DFT results

[OFR2] Pd2Si in P-62m: volume = 14.0 A^3/atom [experiment: volume = 13.94 Å³/atom (diffraction)]
[rev-vdW-DF2] BiSb3SeTe5 in Cm, no. 8, nanosheet, layer count 1: formation energy from the elements = -0.10 eV per atom
[HSEsol] Pd5Ir4 in I4/mmm, no. 139: computed Eg = 0.00 eV
[r²SCAN+SOC] CuTi5Sb2 in I4/mcm, no. 140: density of states N(E) averaged over approximately EF ± 0.4 eV = 1.057 states/eV per atom